Computed values

Mn4HgPb (P-6m2) (+1.2% biaxial strain in the (10-10) plane) was studied in WC, where its density of states within about 0.2 eV of the Fermi level equals 0.899 states/eV per atom, its spin polarisation near the Fermi level equals 15.91 % and its largest spin moment on one atom equals 3.435 μB. In experiments on ZnS (F-43m), the band gap is 3.7 eV (zincblende, 300 K). Within GW (G0W0@PBE), zinc-blende ZnS (#216) is found to have a computed band gap of 3.1 eV. Within LDA, In2GaP3 (#8) (atomic ordering with P1 symmetry) is found to have a volume of 23 Å³ per atom. Within HSE06, Sc5AlN6 (#155) is found to have a computed band gap of 1.7 eV. Within GW (G0W0@PBE), Li2TaNbO6 (R3) is found to have a computed band gap of 5.0 eV. In7GaGeSe7 (#156) was studied in rev-vdW-DF2, where its energy of formation equals -0.3 eV per atom. Within PBE, Lu5Fe2In4 (Pbam) is found to have a volume of 22 Å³ per atom. SrAgNiP2 (#119) was studied in PBEsol, where its computed band gap equals 0.0 eV. In2GaAlO6 (R3) was studied in PBE0@PBE, where its computed band gap equals 4.2 eV. CrTiHfN3 (#44) (+1% equibiaxial strain in (001)) was studied in PBEsol, where its longest distance from Hf to its first shell of neighbours equals 2.204 Å and its strain normal to the (001) plane equals -0.763 %. Within PBEsol, TiO2 (#62) (+4.5% equibiaxial strain in (010)) is found to have a longest distance from O to its first shell of neighbours of 2.091 Å and a strain normal to the (010) plane of -3.489 %. Within LDA, ordered InP0.5As0.5 (#115) (ε_[001] = -1%, uniaxial) (remark: without LO-TO splitting) is found to have a top optical phonon of 307 cm⁻¹. CoAuAl (P3m1) was studied in r2SCAN, where its net moment equals 0.5 μB per atom. Experimentally, unstrained W0.5Mo0.5S2 (alloy, P63/mmc) has a smallest direct gap of 1.85 eV (photoluminescence). Within LDA, ordered W0.5Mo0.5S2 (#164) (-2% equibiaxial strain in (0001)) is found to have a computed smallest direct gap of 1.766 eV. Within SCAN, ordered Hf0.75Zr0.25S2 (#38) is found to have a computed smallest direct gap of 1.061 eV. Within PET-MAD-S 1.6 (machine-learned potential), Y2ScAlN4 (#160) (remark: without LO-TO splitting) is found to have a top optical phonon of 658 cm⁻¹. Within r2SCAN, InGa3Al4N8 (#8) (ε_[001] = +1.5%, uniaxial) is found to have a hole mass (harmonic mean over directions) of 0.816 m_e, an energy relative to the unstrained cell of 2.270 meV/atom and a uniaxial stress, positive in tension of 4.412 GPa. Li2Cu2TeO6 (#12) was studied in PBEsol+U, where its computed smallest direct gap equals 2.615 eV. GeSi2N4 (#6) (+1% equibiaxial strain in (001)) was studied in PBE, where its longest distance from Ge to its first shell of neighbours equals 1.875 Å and its strain normal to the (001) plane equals -0.722 %. Ba2TiNbS6 (P-3m1) (-2.4% uniaxial strain along [1-100]) was studied in r2SCAN, where its computed band gap equals 0.0 eV. CaH2 (#136) was studied in WC, where its computed band gap equals 2.5 eV. Within mBJ, Cd3SSeTe (P3m1) is found to have a hole mass (harmonic mean over directions) of 0.402 m_e. ZrMoN2 (#164) (ε_[0001] = +1%, uniaxial) was studied in PBEsol, where its mean transverse strain equals -0.264 %. Within PBE, sellaite (MgF2) (+2% equibiaxial strain in (001)) is found to have a strain normal to the (001) plane of -1.124 %. AuCuIn2Sn4 (#164) was studied in PET-OMat-S (machine-learned potential), where its elastic constant C44 equals 11.77 GPa, its Poisson's ratio (Hill average) equals 0.359, its longitudinal speed of sound in a polycrystal equals 2.446 km/s, its transverse speed of sound in a polycrystal equals 1.149 km/s and its elastic Debye temperature equals 129.1 K. Ti4GeSi7 (C2) (+3.6% shear strain between [001] and [010]) was studied in r2SCAN, where its mean distance to the nearest neighbour equals 2.525 Å, its shortest distance from Si to its first shell of neighbours equals 2.483 Å and its longest distance from Si to its first shell of neighbours equals 3.292 Å. Ir6Pt (R-3m) (+0.5% uniaxial strain along [0001]) was studied in PBE, where its computed band gap equals 0.0 eV. Within PBEsol, Pb2ZrHfO6 (#107) is found to have a mean electron mass of 0.32 electron masses. Li2Be2CTe (#99) (at 20 GPa) was studied in PBE, where its lattice constant a equals 3.225 Å, its lattice constant c equals 6.066 Å, its density equals 4.516 g/cm³, its mean distance to the nearest neighbour equals 2.014 Å, its shortest distance from C to its first shell of neighbours equals 1.756 Å and its longest distance from C to its first shell of neighbours equals 1.756 Å. Within PBEsol, B2NP (#156) (ε_[0001] = +1%, uniaxial) (remark: doubtful: the gap is so narrow that the bands may be crossed or inverted) is found to have a computed band gap of 0.1 eV. Within r2SCAN, Fe2NiPtB4 (#6) is found to have a net moment of 0.5 μB per atom. ScRh6C2Se2 (#6) (biaxially strained by +3% in the (010) plane, cell otherwise fixed) was studied in PET-MAD-S 1.6 (machine-learned potential), where its energy relative to the unstrained cell equals 17.28 meV/atom and its mean in-plane stress, positive in tension equals 5.698 GPa.